compound, method, average volume per atom [A^3/atom], expt.
D03 LaMg3, DFT (r2SCAN), 26.4, volume = 26.29 Å³/atom (diffraction)